DFT results

formula & space group & case & method & remark & result & experiment \\
\hline
SbAlSe$_{3}$ & P3m1, No. 156 & Ti atom occupying a Sb lattice site, doped with 25% titanium & PBEsol & doubtful: the moment doesn't fit the electron count, so bands are partly filled on this k-mesh & net spin magnetization integrated over the cell 0.778 Bohr magnetons; maximum spin magnetic moment on a single atom 0.592 Bohr magnetons & - \\
HfPtBi & I4mm & (110) surface, 12.1 Å film & r2SCAN & - & vacuum work function 3.95 eV & - \\
Mg$_{3}$ZnO$_{4}$ (110) & P4/mmm, No. 123 & 4.2 Å thick layer & PBE+D3(BJ) & - & electron affinity 2.59 eV & - \\
α-Sr$_{2}$CrO$_{4}$ (001) & I4/mmm, No. 139 & 6.4 Å thick layer & PBE & - & mean distance to the closest neighbouring atom 2.137 angstrom; slab thickness between the outermost nuclei 3.958 angstrom; minimum interatomic distance 1.904 angstrom & - \\
Pt$_{2}$Ga$_{3}$ (0001) & P$\bar{3}$m1, No. 164 & 10.4 Å thick layer & PBE & doubtful & density of electronic states g(E) within roughly 0.2 eV on either side of the Fermi level 0.189 states/eV per atom & - \\
vacancy-ordered double perovskite Rb2PtCl6 & Fm-3m & - & MACE-MPA-0 (machine-learned potential) & - & cell volume per atom 30.9 Å^3/atom & volume 26.81 Å³/atom (diffraction) \\
RhPb$_{2}$ & I4/mcm, No. 140 & neutral Pb antisite on the Rh site, Rh-rich environment, 24 atoms per supercell & PBE & - & E$_{form}$ 1.69 eV & - \\
Ga$_{3}$PAsSb & Cm, No. 8 & - & PBEsol & - & lattice parameter along the a axis 13.43 angstrom; b 4.057 angstrom; cell parameter along the c axis 5.725 angstrom; theoretical density 5.139 g/cm3; mean distance to the closest neighbouring atom 2.421 angstrom; angle between the a and c axes of the conventional cell 115.2 degrees & - \\
GaBP$_{2}$ (11$\bar{2}$0) & P3m1, No. 156 & 3.5 Å thick layer & optB88-vdW & - & ionization potential 5.54 eV & - \\
Ga$_{4}$TeSe$_{2}$S & P3m1, No. 156 & neutral native Ga interstitial, 32-atom cell, chemical potentials of the pure elements & LDA & doubtful: it includes the strain energy of another functional's geometry & E$_{form}$ 0.96 eV & - \\
MgLi & R$\bar{3}$m, No. 166 & - & PBEsol & - & lattice parameter along the a axis 4.819 angstrom; cell parameter along the c axis 5.918 angstrom; theoretical density 1.308 g/cm3; mean distance to the closest neighbouring atom 2.952 angstrom; avg. distance from Li to its 8 NNs 2.954 angstrom & - \\
PbSnSSe (11$\bar{2}$0) & R3m, No. 160 & 6.3 Å thick layer & rVV10 & - & computed band gap 0.24 eV & - \\